Calculated properties

cubic ordered Cs0.25Li0.75F (#221) by optB88-vdW → CBM effective mass 0.62 mₑ
hexagonal Cu6RhPt (#187) by DFT-r2SCAN → N(E) within ~0.2 eV of E_F 0.521 states/eV per atom
KCl (muriate of potash) by GW (G₀W₀@PBEsol) → theoretical band gap 8.11 eV [experiment: band gap 8.4 eV (direct)]
AlB2-type YB2 (P6/mmm), +2% uniaxial strain along [11-20] by DFT-PBEsol → bulk resistivity at room temperature 13.7 uOhm cm [experiment: unstrained YB2 (P6/mmm): resistivity 39 μΩ cm (300 K)]
AuCu3-type In3Y (#221) by PET-OMAD-S (machine-learned potential) (remark: without LO-TO splitting) → ω_max(Γ) 163 cm^-1
CaPb2P2 (P-3m1) by PET-MAD-S 1.6 (machine-learned potential) → bulk modulus 33 GPa
trigonal Al2NP (#156) by DFT-PBEsol → second-order elastic constant C44 48.89 GPa, ν_H 0.292, Vickers hardness predicted by an empirical model 8.517 GPa, polycrystalline P-wave velocity 8.359 km s⁻¹, polycrystalline transverse sound velocity 4.530 km s⁻¹, elastic-constant Debye temperature T_D 611.0 K
cubic Mg7CaGe4 (#215) by DFT-PBEsol → mass density 3.085 g/cc, average nearest-neighbor distance 2.779 Å, a 6.460 Å, avg. distance from Mg to its 4 NNs 2.790 Å, avg. distance from Ca to its 4 NNs 2.852 Å